Simulation summary

BaPoO3 (R-3c); r2SCAN; magnetic moment: 0.00 μB per atom
BiOF (bismuth oxyfluoride) (P-62m); r2SCAN; density: 9.79 g/cm³; energy above competing phases: 194 meV/atom; cohesive energy: 3.75 eV/atom; vs lab value: BiOF (zavaritskite, P4/nmm): density = 9 g/cm³ (synthetic)
CrWF6 (chromium tungsten fluoride) (C2/m), transition: Curie; r²SCAN+U fit to orders, mean field; mean-field Curie temperature by the fit to orders: 132 K
ThIr2 (Fd-3m); r2SCAN; magnetic moment: 0.00 μB per atom
tetragonal V2O(PO4); r2SCAN; magnetic moment: 0.62 μB per atom; vs lab value: VP0.5O2.5 (alloy, C2/c): saturation moment per atom = 0.0775 μB (2 K, magnetisation)
BiCrOS2 (Pnma); PBE; volume: 17.6 Å³ per atom
Zr2OsCu (Fm-3m); r2SCAN; formation energy: -0.38 eV per atom
TiRuP (titanium ruthenium phosphide) (Pnma); r2SCAN; calculated band gap: 0.00 eV; vs lab value: TiRuP (P-62m): band gap = 0 eV (a metal, no gap)
LiAuS2 (lithium gold sulfide) (C2/m); HSE06+D3; calculated band gap: 1.35 eV
HgIBr (mercury(II) bromide iodide) (Cmc2_1); r²SCAN+rVV10; formation energy: -0.43 eV per atom
Cr4GeS8 (F-43m); PBE; magnetic moment: 0.00 μB per atom
PbEuSe2 (R-3m); r²SCAN+rVV10; formation energy: -1.49 eV per atom